Simulation summary

At the HSE06 level, Pb2Cd2ZnSe5 (Cm) shows a calculated band gap of 1.94 eV.

According to PBEsol, NbCo6Ag5 (Cmmm) has a magnetic moment of 0.59 μB/atom.

According to MACE-MPA-0 (machine-learned potential), Ag<sub>2</sub>InO<sub>4</sub> (I4<sub>1</sub>/a) has a formation energy of -0.70 eV/atom.

According to vdW-DF-cx, CaCu<sub>3</sub>Si<sub>2</sub> (P6/mmm) (remark: doubtful: it includes the strain energy of another functional's geometry) has a formation energy of -0.24 eV/atom.

According to r2SCAN, ZrIrCo<sub>4</sub> (F-43m) (under uniaxial strain of +1% in the [001] direction) has a magnetic moment of 1.20 μB/atom.

At the PBEsol level, BiGaWO6 (bismuth gallium tungsten oxide) (#149) (remark: doubtful: two programs disagree under PBEsol) shows a formation energy of -1.89 eV/atom.

According to r²SCAN+D3(BJ)-ATM, Ti<sub>2</sub>V<sub>3</sub>Rh (R-3m) has a calculated band gap of 0.00 eV.

According to DD-r²SCANH, niobium pentafluoride (NbF<sub>5</sub>) (P4/n) (at p = 4.5 GPa) has a calculated smallest direct gap of 9.574 eV.

According to PBEsol, W<sub>3</sub>Sn (Pm-3n) has a bulk modulus of 261 GPa.

According to SevenNet-l3i5 (machine-learned potential), Cd<sub>6</sub>Cu (R-3) has a formation energy of 0.04 eV/atom.

At the rSCAN level, Sr<sub>4</sub>Hf<sub>3</sub>O<sub>10</sub> (I4/mmm) (at p = 15 GPa) shows a calculated band gap of 4.38 eV.

At the PET-MAD-S 1.6+D3(BJ) (machine-learned potential) level, LiCdBr<sub>3</sub> (C2/m) (remark: without LO-TO splitting) shows a highest zone-center phonon of 300 cm-1.

According to LDA, C<sub>28</sub>H<sub>22</sub>O<sub>2</sub>S<sub>4</sub> (P2<sub>1</sub>/c) (at p = 1.5 GPa) has a hole mass (harmonic mean over directions) of 1.338 m_e.

At the DD-RSH-CAM level, C<sub>14</sub>H<sub>4</sub>Cl<sub>6</sub>N<sub>4</sub> (P-1) shows a calculated smallest direct gap of 4.723 eV.

At the PBEsol level, Ba<sub>2</sub>LiAuIn<sub>4</sub> (Amm2) shows a volume of 27.9 Å³/atom.

At the PET-OMat-S (machine-learned potential) level, Mg<sub>2</sub>PbSnTe<sub>4</sub> (P2/m) shows a shear modulus (Hill average) of 22.21 GPa, a Young's modulus (Hill average) of 56.62 GPa, a Poisson's ratio (Hill average) of 0.275, a longitudinal speed of sound in a polycrystal of 3.442 km/s, a transverse speed of sound in a polycrystal of 1.919 km/s and an elastic Debye temperature of 203.7 K.

At the PBEsol level, YIrAl (P-62m) (on the lattice of UIrAl) shows a density of states within about 0.2 eV of the Fermi level of 0.750 states/eV per atom.

According to rSCAN, TiRu<sub>3</sub>CN<sub>3</sub> (P3m1) has a calculated band gap of 0.00 eV.

At the PET-OMAD-S (machine-learned potential) level, YVSe4 (I41/a) shows a volume of 24.1 Å³/atom.

At the PBEsol level, Ga<sub>3</sub>AlN<sub>4</sub> (Cm) shows a calculated smallest direct gap of 2.393 eV. Measurements on Ga3AlN4 (alloy, P63mc) find a band gap of 3.95 eV (film, 106 nm, 300 K, spectroscopic ellipsometry).

At the EAM (force field) level, Fe5Al2 (R-3m) shows a shear modulus (Hill average) of 70.04 GPa, a Young's modulus (Hill average) of 180.5 GPa, an elastic constant C11 of 244.0 GPa, an elastic constant C12 of 98.19 GPa, an elastic constant C13 of 82.52 GPa and an elastic constant C33 of 267.3 GPa.

At the optPBE-vdW level, InBiS2 (R-3m) shows a volume of 26.7 Å³/atom.

At the HSE06 level, CuAl<sub>2</sub>S<sub>3</sub>I (Cm) shows a mean distance from the Cu site to its 4 nearest neighbours of 2.425 Å.

According to AM05, epsilon-indium sulfide (under uniaxial strain of -1% in the [11-20] direction) has a calculated smallest direct gap of 0.605 eV. In the lab, unstrained In2S3 (β, I41/amd) shows a smallest direct gap of 2.0 eV (300 K, optical).